We ran PET-OMat-S (machine-learned potential) on TiPdGe in P-62m (+1% uniaxial strain along [1-100]) and found that its volume per atom is 15.9 Å³/atom. Experimentally, unstrained TiPdGe (P-62m) has a volume of 15.52 Å³/atom (293 K, diffraction).